NbZrN (P4/nmm, no. 129) / HSE12s / calculated band gap 0.00 eV
SrMg2Ag4 (I4/mmm), (100) surface, 14.3 Å film / HISS / calculated band gap 0.00 eV
NiRb2Br5 (I4mm, no. 107) / HISS / calculated band gap 1.10 eV
HgCdBeTe3(010) surface (Cm, no. 8), 6.5 Å film / HISS+SOC / calculated band gap 2.37 eV
NiLaO6I(11-20) surface (P312, no. 149), 10.4 Å film / HSE12s / calculated band gap 1.86 eV
TaYN2O (Pmc21, no. 26) / HISS+SOC / calculated band gap 4.16 eV; vs experiment: TaYN2O (alloy, Pnma): band gap 2.1 eV (diffuse reflectance)
ordered MgPbSe1.5Te0.5(010) surface (P1, no. 1), 4.2 Å film / LDA / calculated band gap 2.04 eV
Ir5Ti (Cmmm, no. 65) / PBEsol / calculated band gap 0.00 eV
Cd12Gd3La (P-6m2, no. 187) / HSE06 / calculated band gap 0.00 eV
Mo2W3Nb(101) surface (P4/mmm, no. 123), 12.0 Å film / rev-vdW-DF2 / calculated band gap 0.00 eV
Ti4SiGeW2C8 (Cm) / HSE06 / calculated band gap 0.00 eV
AlScGe(100) surface (C2/m, no. 12), 12.3 Å film / HSE06 / calculated band gap 0.00 eV
Ba2Au (I4/mcm), (100) surface, 15.7 Å film / PBEsol / calculated band gap 0.00 eV
SrHgO2, (11-20) film, about 12 Å thick, with Cd for the outermost Hg / HSEsol / calculated band gap 3.49 eV
In6TeSeF14 (Cm) / B3LYP / calculated band gap 3.48 eV
TiCo6Al5 (Cmmm), (010) surface, 18.1 Å film / LDA / calculated band gap 0.00 eV
Mo3RbSe3(0001) surface (P63/m, no. 176), 8.9 Å film / HSE06 / calculated band gap 0.69 eV
CdCu2SiS4(100) surface (I-42m, no. 121), 10.8 Å film / r²SCAN / calculated band gap 1.02 eV; vs experiment: bulk CdCu2SiS4 (wurtz-stannite, Pmn21): band gap 2.45 eV (300 K, indirect)
PtSrH4 (Immm, no. 71) / HSEsol / calculated band gap 2.30 eV
ordered Hf0.5Zr0.5Zn2(100) surface (Immm, no. 71), 6.4 Å film / HSE06 / calculated band gap 0.00 eV
Li2KSb (Pmmn, no. 59) / HSE06 / calculated band gap 1.47 eV
In2Ag2Ba(100) surface (P4/nmm, no. 129), 9.5 Å film / PBEsol / calculated band gap 0.00 eV
Ga2Ba3Ge2(010) surface (Immm, no. 71), 12.4 Å film / HSEsol / calculated band gap 0.00 eV
BaSr8Ca4, (100) film, about 7 Å thick (on the ordered crystal's own axes) / HSE06 / calculated band gap 0.00 eV